First-principles data

HSE06 hybrid DFT predicts that ordered In0.5Al0.5Se [I4/mcm] has an elastic-constant Debye temperature TD of 243.3 K.

LDA (VWN) predicts that indium sulfide [C2/m] has a calculated band-gap energy of 0.8 eV. Experimentally, In2S3 (β, I41/amd) has a band gap of 2.1 eV (indirect).

r2SCAN meta-GGA predicts that PdPtAgS3 [C2/m] has a calculated band-gap energy of 0.5 eV.

r2SCANh gives Mg5HgS2Se2Te2 [P1] a calculated band-gap energy of 2.4 eV.

rev-vdW-DF2 predicts that Ca3SeC3 [P-6m2] (remark: without LO-TO splitting) has a highest-frequency Γ mode without LO–TO splitting of 1685 cm⁻¹.

OFR2 predicts that OsMn2Si [Pmmm] ((100) biaxial strain, ε = -1.2%) (remark: doubtful) has a density of states within about 0.2 eV of the Fermi energy of 0.486 states/eV per atom, an average Fermi velocity of 2.674 10⁵ m/s, a near-EF spin polarization of 91.19 %, a highest spin moment of any atom of 2.805 Bohr magnetons, an elastic strain energy of 4.597 meV/atom and a mean biaxial stress (tension positive) of -4.785 GPa.

r2SCAN+D3(BJ) gives GeSeS [P2/m] a theoretical density of 4.760 g/cc, a nearest-neighbor distance averaged over all atoms of 2.458 Å, a length of lattice vector a of 6.039 Å, a b of 3.506 Å, a lattice parameter c of 6.052 Å and a conventional-cell β of 90.69 degrees. Experimentally, GeSeS (β) has a density of 3.6 g/cm³ (phase obtained by shock compression).

N12 gives PtTa5 [C2/m] an enthalpy of formation of -0.2 eV/atom.

HSE06 hybrid DFT predicts that PtRhTa [P63/mmc] has a calculated band-gap energy of 0.0 eV.

DD-PBE0 gives MgSnSe2 [P63mc] (ε_[1-100] = +0.8%, uniaxial) a calculated Eg^dir of 2.129 eV.

r2SCAN meta-GGA predicts that AgAuMg2 [Fm-3m] (relaxed from Fm-3m) has a density of states within about 0.2 eV of the Fermi energy of 0.257 states/eV per atom, an average Fermi velocity of 13.33 10⁵ m/s, a directionally averaged bare plasma frequency of 8.352 eV and a product of resistivity and electron mean free path, averaged over directions of 9.606 10⁻¹⁶ Ω m².

G0W0+BSE predicts that GeTiO4 [Cc] ((100) biaxial strain, ε = +1%) has an exciton binding energy (lowest direct state) of 2.097 eV and an index of refraction at 589 nm (excitons included) of 1.710.

rev-vdW-DF2 predicts that Zn2PtRhTi2 [P-6m2] has a V/N of 15 Å³/atom.

PBEsol+U gives CdZn2MgS2Se2 [Pm] a V/N of 23 Å³/atom.

DFT (PBEsol) gives InAl4N5 [R3m] a hole eff. mass (directional harmonic avg.) of 0.707 mₑ, a Hill shear modulus of 95.84 GPa, a Hill-averaged Young's modulus of 244.8 GPa, a single-crystal elastic constant C11 of 337.8 GPa and a single-crystal elastic constant C12 of 111.4 GPa.

PET-MAD-S 1.6+D3(BJ) (machine-learned potential) predicts that YHBr2 [P63/mmc] ((0001) biaxial strain, ε = +1.2%) has a V/N of 22 Å³/atom.

r2SCAN meta-GGA predicts that Cu4Si [I4/m] (uniaxial ε_[001] = +2.25%, ε⊥ = 0) has a minimum optical phonon frequency ω_min at the Γ point (imaginary modes negative) of 125.5 cm⁻¹.

HSE12s gives wolframite indium tantalate ((001) biaxial strain, ε = -0.5%) a calculated Eg^dir of 5.944 eV, an elastic strain energy of 0.605 meV/atom and a mean biaxial stress (tension positive) of -1.645 GPa.

HSE06 hybrid DFT gives Ta3W [Cmcm] a density of states within about 0.2 eV of the Fermi energy of 0.757 states/eV per atom.

DFT-LDA predicts that layered perovskite strontium orthotitanate has an orientationally averaged electronic relative permittivity εr,∞ of 5.072, a long-wavelength index of refraction (isotropic average) of 2.252 and a birefringence (ne − no) of -0.076. Experiment gives Sr2TiO4 (I4/mmm) an electronic permittivity of 4.5 (powder, infrared reflectivity fit).

HSEsol predicts that cadmium nitride [C2/m] has a V/N of 15 Å³/atom.

SCAN+rVV10 predicts that AuSn2Sb [R-3m] (+1% biaxial strain in the (0001) plane) has a calculated band-gap energy of 0.0 eV.

DFT (PBEsol) predicts that TiIrCoIn [F-43m] has an elastic-constant Debye temperature TD of 319.4 K.

HSE06 hybrid DFT predicts that Hg2Zn5S6Se [Imm2] has a V/N of 22 Å³/atom.

PET-MAD-S 1.6 (machine-learned potential) predicts that SrIn5 [P6/mmm] has a V/N of 27 Å³/atom.

BEEF-vdW gives Bi2Sb4O8Te [P-1] a hole eff. mass (directional harmonic avg.) of 1.048 mₑ.

r2SCAN meta-GGA predicts that RbAlPH [P63mc] (+3% biaxial strain in the (0001) plane) has a V/N of 23 Å³/atom.

r2SCAN+rVV10 gives Cu3Au-type Pt3V (ε_[001] = -3%, uniaxial) a density of states within about 0.2 eV of the Fermi energy of 0.955 states/eV per atom, an average Fermi velocity of 2.897 10⁵ m/s, a near-EF spin polarization of 63.99 %, a highest spin moment of any atom of 1.670 Bohr magnetons, an elastic strain energy of 10.65 meV/atom and a uniaxial stress (+ tensile, − compressive) of -7.391 GPa. In the lab, unstrained Pt3V (phase not stated) shows an ordered moment of 1 μB (for V, 1.7 K, atomically ordered).

r2SCAN meta-GGA gives Ga2InAsSb2 [P3m1] ((0001) biaxial strain, ε = -3.6%) a density of states within about 0.2 eV of the Fermi energy of 0.068 states/eV per atom, an elastic strain energy of 28.14 meV/atom and a mean biaxial stress (tension positive) of -4.563 GPa.

PET-OMAD-S+D3(BJ) (machine-learned potential) gives RuIn3 [P42/mnm] (remark: without LO-TO splitting) a highest-frequency Γ mode without LO–TO splitting of 266 cm⁻¹.

DFT (PBEsol) gives strontium titanate [P21/m] a minimum optical phonon frequency ω_min at the Γ point (imaginary modes negative) of 60.89 cm⁻¹.

r2SCAN-L predicts that Bi3Pt2Fe2Zr4Sb [C2] (remark: doubtful: it includes the strain energy of another functional's geometry) has an enthalpy of formation of -0.6 eV/atom.